Computed values

Crystal; Space group; Case; expt.; Method; Remark; Result
BaSnGe2O7; Imma; -; -; PBEsol; -; "density ρ 6.582 g/cm³; mean nearest-neighbour distance 1.977 Å; unit cell dimension a 6.713 Å; length of lattice vector b 7.253 Å; length of lattice vector c 10.64 Å; average of the 2 shortest interatomic distances from the Sn site 1.966 Å"
AsRu2Se; Pmm2, #25; -; -; LDA; -; cell volume per atom 15.8 Å³/atom
MoSe2Te2W; P-6m2, #187; -; -; rev-vdW-DF2; -; theoretical minimum vertical band gap 0.796 eV
BaSrPb2O6; P4/mmm; -; -; PBE; doubtful; average DOS within approximately ±0.2 eV of the Fermi level 0.122 states/eV per atom
ordered WSe1.5Te0.5; P-6m2, #187; P3m1 chemical order, 15% hetero-pairs; -; PBE+D3(BJ); -; "directionally averaged hole effective mass (harmonic mean) 1.013 m0; E_rel (reference: P3m1 ordering, 6% unlike pairs) 1.054 meV/atom"
wurtzite CuCl; P63mc; +1.6% uniaxial strain along [1-100]; unstrained CuCl (F-43m): hole mass 2 m_e; RPBE; -; "directionally averaged hole effective mass (harmonic mean) 1.070 m0; strain energy Es 0.413 meV/atom; uniaxial stress (tension positive) 0.469 GPa"
2H-tungsten diselenide; P63/mmc, #194; -; smallest direct gap 1.62 eV (300 K, piezoreflectance); rev-vdW-DF2; -; theoretical minimum vertical band gap 1.516 eV
CrCdTe2; R3m; -; -; PBE; -; "average DOS within approximately ±0.2 eV of the Fermi level 0.530 states/eV per atom; mean magnitude of the group velocity on the Fermi surface 3.317 10⁵ m/s; spin polarization near the Fermi level 100 %; max. atomic spin moment ms 3.682 μ_B"
SnGe3O8; Immm; -1.2% uniaxial strain along [010]; -; rigid-ion Morse (force field); -; "strain energy Es 1.880 meV/atom; uniaxial stress (tension positive) -5.058 GPa"
cubic strontium ferrate(IV); -; -; saturation moment per atom 0.7 μB (in a saturating field, 4 K, pulsed-field magnetization along [111]); PBE; -; total magnetic moment per atom 0.69 μB/atom
BrCl2CsPb perovskite; P4/mmm, #123; uniaxial strain ε = +0.75% along [001]; -; PBEsol; -; cell volume per atom 37.5 Å³/atom
ordered Sc0.5In0.5N; P3m1, #156; -; -; PBE0; -; theoretical minimum vertical band gap 3.105 eV
BrCs3I2; P4/mmm, #123; +1% isotropic strain within the (001) plane; -; HSE06; -; theoretical band gap 4.98 eV
lithium tantalum oxide Li5TaO5; C2/m, #12; uniaxial strain ε = +1.6% along [100]; -; HSE06; -; theoretical band gap 5.23 eV
scandium gallium arsenide ScGaAs2; R-3m, #166; -; -; optB88-vdW; -; cell volume per atom 20.5 Å³/atom
potassium tantalum niobium oxide K2TaNbO6; Amm2, #38; -0.75% isotropic strain within the (001) plane; unstrained KTa0.5Nb0.5O3 (alloy): band gap 3.6 eV; PBE; -; theoretical band gap 1.90 eV
magnesium mercury zinc selenide MgHg2ZnSe4; I-42m, #121; -; -; PBEsol; doubtful: the gap is so narrow that the bands may be inverted; directionally averaged hole effective mass (harmonic mean) 0.108 m0
silver tantalum niobium oxide Ag2TaNbO6; R-3, #148; -; -; vdW-DF-cx; doubtful: it includes the strain energy of another functional's geometry; formation enthalpy -1.99 eV atom⁻¹
zirconium disulfide; -; nanosheet, in the unit cell of PtS2; -; r2SCAN; -; electron affinity χ 5.45 eV
TeMoO6; P4/mmm; -; -; CHGNet 0.3.0 (machine-learned potential); -; bulk modulus K 169 GPa
ordered Cs0.5Rb0.5I; P-3m1, #164; in the unit cell of CsRbBr2; -; PBEsol; -; "min. optical phonon freq. at Γ (imag. as negative) 66.99 cm^-1; mean electronic dielectric constant ε∞ 3.263"
A15 SnTa3; -; -; -; PBEsol; -; average DOS within approximately ±0.2 eV of the Fermi level 1.123 states/eV per atom
scandium aluminum antimonide ScAlSb2; P4/mmm, #123; -; -; PBEsol; -; min. optical phonon freq. at Γ (imag. as negative) -76.46 cm^-1
ordered Ga0.5Al0.5N; P3m1, #156; -; -; PBE; -; "unit cell dimension a 3.173 Å; length of lattice vector c 10.28 Å; density ρ 4.624 g/cm³; mean nearest-neighbour distance 1.925 Å; shortest bond length from Al to its first coordination sphere 1.908 Å; longest Al–neighbour distance in the first coordination sphere 1.923 Å"